Calculated properties

[PET-OMat-S (machine-learned potential)] ordered CdSe0.2Te0.8 (Imm2) (remark: without LO-TO splitting): highest-frequency Γ mode without LO–TO splitting = 167 cm⁻¹
[mTASK] Ru3RhSn8 (P422), (100) in-plane biaxial strain of +2%: density of states N(E) averaged over approximately EF ± 0.4 eV = 0.478 states/eV per atom
[OFR2] ordered Mg0.5Zn0.5Te (P-31m): density of states N(E) averaged over approximately EF ± 0.4 eV = 0.242 states/eV per atom
[TM] hcp indium: volume per atom = 25.1 Å^3/atom [measured: In (I4/mmm): volume 26.02 Å³/atom (diffraction)]